Benchmark for C14H12Cl6Si2 (P-1)

Volume. Experiment gives 13.78 Å³/atom (293 K, diffraction). Calculations give 12.99 Å³/atom with r2SCAN+rVV10, 13.27 Å³/atom with PET-OMat-S+D3(BJ) (machine-learned potential), 13.62 Å³/atom with HSE06+D3 and 13.17 Å³/atom with r2SCAN+D3(BJ).